DFT results

Within r²SCAN+U, Sr2FeRuO6 in C2/m is found to have a calculated band gap of 1.1 eV.
La2I3Br2 in P2_1/m was studied in HSE06, where its calculated band gap equals 0.9 eV.
TiW2O7 in P2_1 was studied in r²SCAN+U+rVV10, where its density equals 7.77 g/cm³ and its energy above competing phases equals 25 meV/atom.
LiInTh2N4 in Cmmm was studied in r2SCAN, where its bulk modulus equals 153 GPa.
Within r²SCAN+rVV10, Y2Mg3P4 in P-3m1 is found to have a volume of 22 Å³/atom.
LiFeP2O7 in C2 was studied in r²SCAN+U, where its largest atomic moment equals 4.05 μB, its magnetisation equals 0.00 T and its lead of parallel spins over the best other order equals -15 meV per magnetic atom. Experiment gives LiFeP2O7 (P21) an ordered moment of 4.6 μB (for Fe, at 1.5 K).
Within r2SCAN, Sc7Si3 in P63mc is found to have a formation energy of -0.6 eV/atom.
Within r²SCAN+rVV10, AuRuF7 in P2_1/c is found to have a formation energy of -1.6 eV/atom.